Calculated properties

We ran HSE on Ti6PdPt [Pm-3] (+2.25% biaxial strain in the (110) plane) and found that its density of states within about 0.2 eV of the Fermi energy is 0.822 states/eV per atom, its E$_{strain}$ is 8.782 meV per atom and its ⟨σ$_{∥}$⟩ (tension positive) is 3.825 GPa.
We ran PET-OMAD-S (machine-learned potential) on cubic In$_{4}$MgO$_{8}$Zn [No. 216] (-2.25% uniaxial strain along [111], other dimensions held) and found that its E$_{strain}$ is 4.845 meV per atom and its uniaxial stress σ (positive in tension) is -5.499 GPa.
We ran PET-OMAD-S (machine-learned potential) on MgCdZnSe3 [P63mc] and found that its bulk modulus K is 51 GPa.
When trigonal Ge$_{9}$Sn$_{7}$ [No. 156] is calculated with r²SCAN (remark: without LO-TO splitting), the highest optical phonon frequency at Γ is 259 cm-1.
In the lab, AlRu (Pm-3m) shows a volume of 13.39 Å³/atom (diffraction). When tetragonal AlRu [No. 123] is calculated with r²SCAN, the cell volume per atom is 13 A^3/atom.
As measured, MgTe (P63mc) has a volume of 32.42 Å³/atom (diffraction). We ran GGA-PBEsol on NiAs-type MgTe [No. 194] and found that its cell volume per atom is 26 A^3/atom.
We ran r²SCAN on orthorhombic Al$_{3}$As$_{2}$Ga$_{2}$P$_{3}$ [No. 44] and found that its harmonic average of the effective mass of holes over crystal directions is 0.271 mₑ.
When O4Ru (monoclinic, C2/c) at ambient pressure is measured, the density is 3.29 g/cm³ (298 K). We ran HSE06+D3 on monoclinic O$_{4}$Ru [No. 15] (at 3 GPa) and found that its unit cell dimension a is 8.924 Å, its lattice parameter b is 4.238 Å, its c lattice constant is 8.151 Å, its calculated density is 3.982 g/cc, its average distance from each atom to its closest neighbor is 1.668 Å and its smallest first-neighbour distance of oxygen is 1.667 Å.
When tetragonal Ag$_{2}$CuMo$_{2}$ [No. 107] is calculated with r²SCAN+SOC, the calculated VBM–CBM gap is 0.0 eV.
When tetragonal AgInS$_{4}$Sn [No. 82] is calculated with GGA-PBEsol, the conduction-band effective mass is 0.16 mₑ.
When tetragonal Pd$_{2}$PtSn [No. 123] (-3% biaxial strain in the (001) plane) is calculated with rVV10, the avg. Fermi velocity v$_{F}$ is 2.357 10⁵ m/s, the E$_{strain}$ is 21.29 meV per atom and the ⟨σ$_{∥}$⟩ (tension positive) is -7.070 GPa.
We ran GGA-PBEsol on La2SnSe [R-3m] and found that its elastic constant C$_{13}$ is 49.36 GPa, its elastic constant C$_{33}$ is 79.56 GPa, its elastic constant C$_{44}$ is 51.23 GPa, its polarization-averaged intraband plasma energy is 1.939 eV, its ab-plane unscreened plasma frequency is 2.136 eV and its bare c-axis plasma frequency ω$_{p}$,c is 1.469 eV.
We ran GGA-PBEsol on monoclinic Al$_{2}$AuMg$_{4}$Pd$_{3}$ [No. 5] and found that its density of states within about 0.4 eV of the Fermi energy is 0.355 states/eV per atom, its Voigt–Reuss–Hill shear modulus is 37.77 GPa, its Young's modulus (Voigt–Reuss–Hill average) is 99.61 GPa, its highest Γ-point phonon frequency of the simulation cell is 393.1 cm-1, its ΔE$_{mix}$ vs. Immm Mg$_{2}$Pd$_{2}$Al and Immm Mg$_{2}$Au$_{2}$Al is -9.500 meV per atom and its VRH Poisson's ratio is 0.319.
We ran GGA-PBEsol on monoclinic Hf$_{3}$N$_{4}$ [No. 12] and found that its Voigt–Reuss–Hill shear modulus is 131.4 GPa, its Young's modulus (Voigt–Reuss–Hill average) is 327.1 GPa, its VRH Poisson's ratio is 0.245, its longitudinal wave speed c$_{L}$ in a polycrystal is 5.968 km/s and its isotropic aggregate V$_{S}$ is 3.469 km/s.
We ran PET-OMAD-S (machine-learned potential) on orthorhombic B$_{4}$Cr [No. 71] (+0.8% biaxial strain in the (001) plane) and found that its E$_{strain}$ is 1.668 meV per atom and its ⟨σ$_{∥}$⟩ (tension positive) is 4.505 GPa.
We ran r²SCAN+D4 on trigonal S$_{3}$SiTl [No. 162] (+1.5% biaxial strain in the (0001) plane) and found that its calculated VBM–CBM gap is 0.4 eV.
When monoclinic NbPd$_{8}$Pt$_{2}$Ta [No. 12] (+4.5% uniaxial strain along [100]) is calculated with CHGNet 0.3.0 (machine-learned potential) (remark: without LO-TO splitting), the highest optical phonon frequency at Γ is 154 cm-1.
Experiment gives unstrained CaO (Fm-3m) a static permittivity of 11.1 (infrared dielectric response). We ran r²SCAN on hexagonal CaO [No. 194] (+1.5% biaxial strain in the (0001) plane, other dimensions held) and found that its static dielectric constant κ is 14.
When Pb6 S1 Se1 Te4 [No. 156] is calculated with HLE17, the harmonic average of the effective mass of holes over crystal directions is 0.269 mₑ.
When Li2MgIn [Fm-3m] is calculated with HSE, the calculated VBM–CBM gap is 0.0 eV.
When epsilon-InSe [P-6m2] (+0.5% uniaxial strain along [11-20]) is calculated with r²SCAN+D3(BJ), the cell volume per atom is 30 A^3/atom.
We ran vdW-DF2 on orthorhombic BeTe$_{2}$Zn [No. 31] (-2.4% uniaxial strain along [001]) and found that its E$_{strain}$ is 2.465 meV per atom and its uniaxial stress σ (positive in tension) is -1.146 GPa.
We ran PET-MAD-S 1.6 (machine-learned potential) on tetragonal Al$_{5}$AsN$_{2}$P$_{2}$ [No. 119] (at 1.5 GPa) and found that its cell volume per atom is 16 A^3/atom.
When tetragonal AgInSiTe$_{4}$ [No. 82] is calculated with HSE, the calculated min. direct gap is 1.874 eV.
We ran PET-OMAD-S+D3(BJ) (machine-learned potential) on AgHg2GaTe4 [I-42m] and found that its elastic constant C$_{44}$ is 19.99 GPa, its VRH Poisson's ratio is 0.369, its longitudinal wave speed c$_{L}$ in a polycrystal is 3.026 km/s, its isotropic aggregate V$_{S}$ is 1.378 km/s and its Debye temperature Θ$_{D}$ from the average sound velocity is 147.2 K.
When tetragonal BaBrCl [No. 129] is calculated with r²SCAN, the cell volume per atom is 36 A^3/atom.
When rhombohedral Al$_{4}$CuSi [No. 166] (on the lattice of PtAl4Si) is calculated with revTPSS, the density of states within about 0.2 eV of the Fermi energy is 0.331 states/eV per atom.
In the lab, unstrained ScCuO2 (3-layer polytype, R-3m) shows an optical gap of 3.88 eV (powder, UV-vis absorption spectra). We ran sX-LDA on delafossite ScCuO2 [R-3m] (-3.6% uniaxial strain along [0001], other dimensions held) and found that its calculated VBM–CBM gap is 4.0 eV.
When monoclinic AuPdZn [No. 8] (-0.75% biaxial strain in the (001) plane) is calculated with r²SCAN, the cell volume per atom is 15 A^3/atom.
When tetragonal Ge$_{2}$S$_{8}$SiSn [No. 81] is calculated with GGA-PBEsol, the lowest ω$_{opt}$(Γ) (< 0 if imaginary) is 58.00 cm-1, the one-third of the trace of the high-frequency dielectric tensor is 5.987, the static refractive index n(0) averaged over directions is 2.447 and the n$_{e}$ − n$_{o}$ is 0.080.
In experiments on GeMg2 (Fm-3m), the band gap is 0.55 eV (polycrystal, thermal gap, extrapolated to 0 K). We ran LDA on antifluorite GeMg$_{2}$ (remark: doubtful: the gap is so narrow that the bands may be crossed or inverted) and found that its calculated VBM–CBM gap is 0.1 eV.
When tetragonal Al$_{3}$BaGa$_{4}$ [No. 123] is calculated with PET-OMat-S (machine-learned potential) (remark: without LO-TO splitting), the highest optical phonon frequency at Γ is 304 cm-1.